formula	space group	system	theory	remark	result	experiment
LaYGeO<sub>5</sub>	Pc, #7	neutral V<sub>Ge</sub> defect (site 1 of 2), simulation box of 32 atoms	DFT-r2SCAN	-	average outward displacement of the defect's nearest neighbors 0.301 angstrom; displacement d<sub>max</sub> of the most displaced host atom 0.999 angstrom	-
Mg2TeSe	P-4m2	-	DFT-PBE	-	frequency of the highest optical mode at Γ in the computed cell 295.5 1/cm; ΔH<sub>mix</sub> relative to MgTe (F-43m) and MgSe (F-43m) 19.06 meV atom⁻¹	-
Rb<sub>2</sub>PdC<sub>2</sub>(11-20) slab	P-3m1, #164	10.7 Å slab	DFT-PBE	-	calculated E<sub>g</sub> 1.51 eV	Rb2PdC2 (P-3m1): optical gap 2.77 eV (at the absorption edge's inflection point, at an unstated temperature, by diffuse reflectance, on a powder)
Sc<sub>2</sub>TiSiO<sub>7</sub>	Cm, #8	-	DFT-PBEsol	doubtful	hole effective mass (harmonic mean over directions) 4.707 m₀	-
PdNiGeSi	P2<sub>1</sub>, #4	-	DFT-PBEsol	-	cell volume per atom 13.9 Å³/atom	-
C14 Laves phase BaMg<sub>2</sub>	-	-	AM05	-	calculated E<sub>g</sub> 0.00 eV	-
CoCuSi<sub>2</sub>	Pmc2<sub>1</sub>, #26	-	MACE-MPA-0 (machine-learned potential)	doubtful: it relaxed to a cell whose proportions differ from the given one's by over 8%	B<sub>0</sub> 141 GPa	-
Si5GeN8	R-3m	-	PBEsol+D3	doubtful: it includes the strain energy of another functional's geometry	ΔH<sub>mix</sub> relative to Ge<sub>3</sub>N<sub>4</sub> (Fd-3m) and Si<sub>3</sub>N<sub>4</sub> (Fd-3m) 43.34 meV atom⁻¹	-